{"compound": "AgAl₂BrTe₃", "space_group": "No. 8", "method": "r2SCAN+rVV10", "ΔEf [eV/atom]": -0.56}
{"compound": "ScFe6Ge4", "space_group": "R-3m", "method": "DFT (r2SCAN)", "ΔEf [eV/atom]": -0.23}
{"compound": "AgF₆Rh", "space_group": "No. 2", "method": "r2SCAN+rVV10", "ΔEf [eV/atom]": -1.60}
{"compound": "rock-salt scandium monosulphide", "space_group": "No. 225", "method": "DFT-PBE", "ΔEf [eV/atom]": -1.89, "observed": "formation enthalpy = -413 kJ/mol, or -2.14 eV/atom (powder, 298 K, mass-loss Knudsen effusion)"}
{"compound": "tetragonal moly disilicide", "method": "DFT-PBEsol", "ΔEf [eV/atom]": -0.60, "observed": "formation enthalpy = -137.1 kJ/mol (298 K, combustion calorimetry)"}
{"compound": "Ge₂MnV", "space_group": "No. 4", "method": "DFT (r2SCAN)", "ΔEf [eV/atom]": -0.17}
{"compound": "La3Co2Os6B6", "space_group": "Fmmm", "method": "DFT (r2SCAN)", "ΔEf [eV/atom]": -0.34}
{"compound": "LuBiO2Cl2", "space_group": "Amm2", "method": "r2SCAN+rVV10", "ΔEf [eV/atom]": -2.40}
{"compound": "LuFeO3", "space_group": "R3c", "method": "DFT (r2SCAN)", "ΔEf [eV/atom]": -2.74}
{"compound": "vulcanite CuTe", "space_group": "Pmmn", "method": "r2SCAN+rVV10", "ΔEf [eV/atom]": -0.07, "observed": "formation enthalpy = -6 kcal/mol (298 K)"}
{"compound": "Li₄Na₂O₇Si₂", "space_group": "No. 5", "method": "DFT (r2SCAN)", "ΔEf [eV/atom]": -2.48}
{"compound": "As₂CaRh₂", "space_group": "No. 139", "method": "DFT (r2SCAN)", "ΔEf [eV/atom]": -0.84}
{"compound": "Ir₁₅Mo₄P", "space_group": "No. 166", "method": "DFT (r2SCAN)", "ΔEf [eV/atom]": -0.21}
{"compound": "sodium fluoborate", "space_group": "No. 31", "method": "DFT (LDA)", "ΔEf [eV/atom]": -3.15, "observed": "NaBF4 (Cmcm): formation enthalpy = -1844.7 kJ/mol (298 K)"}
{"compound": "LuHO", "space_group": "Pnma", "method": "r2SCAN+rVV10", "ΔEf [eV/atom]": -2.46}
{"compound": "NiO₆Pr₂Si", "space_group": "No. 148", "method": "DFT (r2SCAN)", "ΔEf [eV/atom]": -2.99}
{"compound": "CuPtS₃Sb", "space_group": "No. 4", "method": "DFT (r2SCAN)", "ΔEf [eV/atom]": -0.30}
{"compound": "Li2MgBi", "space_group": "F-43m", "method": "DFT (r2SCAN)", "ΔEf [eV/atom]": -0.30}
{"compound": "WOsB8", "space_group": "Pmma", "method": "DFT-PBE", "ΔEf [eV/atom]": -0.13}
{"compound": "KCuCoS2", "space_group": "Cccm", "method": "DFT (r2SCAN)", "ΔEf [eV/atom]": -0.75}
{"compound": "half-Heusler PtSnTi", "method": "r2SCAN+rVV10", "ΔEf [eV/atom]": -0.94}
{"compound": "CdInLuZr₅", "space_group": "No. 123", "method": "r2SCAN+rVV10", "ΔEf [eV/atom]": -0.18}
{"compound": "zinc-blende ZnSe", "space_group": "F-43m", "method": "HSEsol", "ΔEf [eV/atom]": -0.86, "observed": "formation enthalpy = -163 kJ/mol (298 K)"}
{"compound": "ferrous oxide", "space_group": "No. 131", "method": "hybrid DFT (HSE06)", "ΔEf [eV/atom]": -1.50, "observed": "FeO (Fm-3m): formation enthalpy = -64.3 kcal/mol (291 K)"}